Formula & Symmetry & Theory & V/N [A^3/atom] & experiment \\
\hline
C4H6O2S2 & P-1 & r²SCAN+rVV10 & 10.3 & volume 10.92 Å³/atom (153 K, diffraction) \\